Simulation summary

PBEsol predicts that Mn4S5O3 in Pm (remark: not the ground state) has a mass per unit volume of 4.199 g/cc, a ⟨d_NN⟩ of 2.052 angstrom, a unit-cell parameter a of 5.617 angstrom, a cell length b of 3.059 angstrom, a unit-cell edge length c of 9.888 angstrom and a conventional unit-cell parameter β of 94.71 °. vdW-DF gives Sn3GeTe4 in R3m, No. 160 a calculated band gap E_g of 0.2 eV. r²SCAN gives the point defect Hg_Al (4-fold site) in magnesium aluminate (MgAl2O4) in R3m, No. 160 (1 out of 8) a M_tot per cell of 1 Bohr magnetons and a maximum local spin moment of 0.246 Bohr magnetons. PBE predicts that a (110)-cut slab of RhRe (thickness ≈ 10 Å, indexed as {100} in the underlying cubic cell, Co substituted for the outermost Rh) has a ⟨d_NN⟩ of 2.558 angstrom, an out-of-plane distance between the outermost atoms of 7.393 angstrom and a separation between a replacement atom and the closest atom in the rest of the thin film of 2.505 angstrom. r²SCAN+rVV10 predicts that the point defect Pd_Ni in nickel trialuminide (NiAl3) in Cmmm, No. 65 (x_Pd = 12.5%) has an average DOS within approximately ±0.4 eV of the Fermi level of 0.398 states/eV per atom. EAM (force field) gives dhcp cobalt a volume of 11 Å^3/atom. In experiments on Co (Fm-3m), the volume is 11.13 Å³/atom (291 K, diffraction). PBEsol gives Al12NbTa2Ti in Pmmm, No. 47 an average DOS within approximately ±0.4 eV of the Fermi level of 0.253 states/eV per atom. r²SCAN predicts that a neutral H interstitial in LaSb2As3 in P-6m2 (24-atom cell) has an average DOS within approximately ±0.4 eV of the Fermi level of 0.313 states/eV per atom. PBE gives Ni7Hf4Ge6 in Im-3m, No. 229 a calculated band gap E_g of 0.0 eV. GFN1-xTB (tight binding) gives W3NbS4Se4 in P3m1, No. 156 an average DOS within approximately ±0.4 eV of the Fermi level of 0.292 states/eV per atom. PBEsol predicts that the point defect K_Sr in SrB4S7 in Pmn2_1, No. 31 (1 out of 4) has a unit-cell parameter a of 13.09 angstrom, a cell length b of 5.471 angstrom, a unit-cell edge length c of 5.259 angstrom, a doped-site bond distance d_avg, averaged over the 12 nearest neighbours of 3.271 angstrom and a change in cell volume per atom of 0.361 %. HSE06@PBE gives the neutral point defect Vac_S in a sheet of tungsten disulfide (WS2) (36-atom supercell) a calculated largest energy gap near the Fermi level of 1.871 eV and a calculated HOMO-LUMO gap of 1.871 eV.